Calculated properties

## 1T-hafnium diselenide (P-3m1), atomically thin sheet, 2 monolayers
LDA results
ionization potential (IP): 5.7 eV

## WZ gallium arsenide (10-10) surface, 10.4 Å thick layer
HSE06@PBE results
ionization potential (IP): 5.2 eV
expt.: GaAs (F-43m): ionisation energy = 5.47 eV (vacuum-cleaved surface)

## Bi2Te2Se (R-3m), sheet, 3 layers
PBE0@PBE results
ionization potential (IP): 5.4 eV

## MgZnO2 (11-20) surface (P3m1), 8.2 Å thick layer
PBEsol results
ionization potential (IP): 5.8 eV

## zinc-blende cadmium sulfide (110) surface, 4.2 Å thick layer
PBEsol results
ionization potential (IP): 6.0 eV
expt.: CdS (phase not stated): ionisation energy = 6.7 eV (single crystal, (110) face, 1x1 surface)

## alpha-germanium telluride (11-20) surface (R3m), 12.7 Å thick layer
HSE06@PBE results
ionization potential (IP): 5.0 eV

## 2H-cadmium iodide, atomically thin sheet, 1L
LAK results
ionization potential (IP): 6.6 eV

## CuPt-ordered Ga2PAs (11-20) surface, 7.8 Å thick layer
LDA results
ionization potential (IP): 5.2 eV

## SnGeSe2 (Pmc2_1), atomically thin sheet, 1L
PBE results
remark: doubtful
ionization potential (IP): 4.7 eV

## chalcopyrite copper aluminum disulfide (110) surface (I-42d), 9.4 Å thick layer
PBEsol results
ionization potential (IP): 5.6 eV

## lithium iodide (LiI) (Fm-3m), (110)-oriented surface, 17.0 Å thick layer
PBEsol results
ionization potential (IP): 5.8 eV
expt.: LiI (Fm-3m): ionisation energy = 7.3 eV (photoemission threshold)

## In2TeS, sheet
PBEsol results
remark: doubtful
ionization potential (IP): 5.7 eV

## CaC2 (I4/mmm), (001) surface, 15.8 Å film
SCAN results
ionization potential (IP): 6.4 eV

## zinc-blende cadmium telluride (110) surface (F-43m), 9.4 Å thick layer
LAK results
ionization potential (IP): 5.5 eV
expt.: ionisation energy = 5.78 eV ((110) face)

## carbon (C), substitutional Si in a sheet, sublattice concentration 1/32
PBE+D4 results
remark: doubtful
ionization potential (IP): 4.5 eV

## ScTaO4 (Cmmm), (100) surface, 6.7 Å film
r²SCAN results
ionization potential (IP): 7.3 eV

## MgHgZnS3 (11-20) surface (P3m1), 4.0 Å thick layer
revPBE results
ionization potential (IP): 6.3 eV

## rhombohedral chromium tribromide, atomically thin sheet, 1L
r2SCAN+rVV10 results
ionization potential (IP): 7.0 eV

## WTe2, sheet
r²SCAN results
ionization potential (IP): 4.8 eV

## SnGeO4 (P-421m), (001) surface, 6.1 Å film
PBE+D3(BJ) results
ionization potential (IP): 7.8 eV

## KO3Br (R3m), (11-20) surface, 14.8 Å film
r2SCAN+D3(BJ)-ATM results
ionization potential (IP): 6.7 eV

## TlGaAlP3 (Imm2), (010) surface, 4.0 Å film
PBE results
ionization potential (IP): 5.3 eV

## CuPt-ordered GaAlAs2 (11-20) surface, 8.0 Å thick layer
PBEsol results
ionization potential (IP): 5.2 eV

## zinc-blende AlP (F-43m), (110) surface, 11.6 Å film
PBE results
ionization potential (IP): 5.7 eV